Calculated properties

O3-NaRhO2 (R-3m), +0.75% biaxial strain in the (0001) plane by PBEsol => V/N 10.8 Å³ per atom [measured: unstrained NaRhO2 (R-3m): volume 10.75 Å³/atom (diffraction)]
NW (P6_3mc) by PBEsol => bulk modulus B 321 GPa [measured: NW (P-6m2): bulk modulus 342 GPa (powder, hydrostatic volume compression)]